Calculated properties

Formula, Space group, System, experiment, Method, Result
SrNiIn, Pnma, -, -, r²SCAN, density of states within about 0.4 eV of the Fermi level 0.642 states/eV per atom
B7N2P3As2, R3m, -, -, HLE16, mean electron mass 0.34 m_e
Ru4IrRhSi2, P-4m2, on the lattice of Fe4IrRhSi2, -, HSE, theoretical band gap 0.00 eV
TiTeSe2, Pm, +2.4% uniaxial strain parallel to [100], -, rev-vdW-DF2, "energy relative to the unstrained cell 3.697 meV/atom; uniaxial stress, positive in tension 2.251 GPa"
ScIn2S4, Imma, strained +3% in shear between [100] and [001], -, DFT-LDA, density of states within about 0.4 eV of the Fermi level 0.400 states/eV per atom
nevskite (bismuth monoselenide), -, +1.5% uniaxial strain parallel to [1-100], unstrained BiSe (Fm-3m): volume = 26.87 Å³/atom (diffraction), r²SCAN+D3(BJ), volume 30.1 Å³/atom
YAlB2O6, R-3, -, -, WC, volume 9.7 Å³/atom
Ba2CdSb2, Cmc21, -, -, HSE, theoretical band gap 1.05 eV